Formula & Symmetry & Case & Functional & Remark & Result & observed \\
\hline
intermetallic Pd$_{4}$In$_{3}$ & I4/mmm & - & MACE-MPA-0 (machine-learned potential) & without LO-TO splitting & ω$_{max}$(Γ) 162 cm⁻¹ & - \\
zirconium gallium phosphide Zr$_{6}$GaP$_{2}$ & P$\bar{6}$2m & +1.5% biaxial strain in the (0001) plane & PBEsol & - & mean atomic volume 19 Å³/atom & - \\
MgO$_{8}$P$_{2}$Sn & C2/m & - & r2SCAN & - & mean atomic volume 11 Å³/atom & - \\
intermetallic Ta$_{7}$W$_{5}$ & Cmmm & - & EAM (force field) & - & shear modulus (VRH average) 96.75 GPa; Hill Young's modulus E$_{H}$ 255.1 GPa; Poisson's ratio (Voigt–Reuss–Hill average) 0.318; isotropic aggregate V$_{P}$ 4.512 km/s; shear sound speed (polycrystalline) 2.330 km/s; elastic-constant Debye temperature T$_{D}$ 302.2 K & - \\
C6H5AsO3 & P21/m & at 1 GPa & rVV10 & - & harmonic mean of the directional hole effective masses 2.624 m_0 & - \\
Ge2H4O2SSe & Pc & at 1 GPa & GAM & - & CBM effective mass 0.69 m_0 & - \\
MgZn3S2Se2 & Pmm2 & - & PBEsol & - & formation energy from the elements -0.9 eV/atom & - \\
intermetallic HfZr$_{2}$Zn$_{3}$ & I4/mmm & I4/mmm order with 56% unlike pairs & PET-OMAD-S (machine-learned potential) & - & mean atomic volume 18 Å³/atom & - \\
Ni3Li3Ga2 & Pmmm & - & PBEsol & - & bulk modulus B 96 GPa & - \\
beta-MoSi2 & P6222 & +1.6% biaxial strain in the (10-10) plane & r2SCAN & - & mean atomic volume 14 Å³/atom & unstrained MoSi2 (I4/mmm): volume = 13.42 Å³/atom (diffraction) \\
indium gallium arsenide In$_{4}$GaAs$_{5}$ & I$\bar{4}$ & - & PET-OMat-S (machine-learned potential) & - & bulk modulus B 50 GPa & - \\
Ca$_{3}$Po$_{4}$Sr & Pm$\bar{3}$m & +1.5% biaxial strain in the (110) plane & PBEsol & - & harmonic mean of the directional hole effective masses 0.217 m_0; median optical transition energy 4.103 eV; E(ε) − E(0) 3.021 meV atom⁻¹; average in-plane normal stress (+ tensile, − compressive) 0.962 GPa & - \\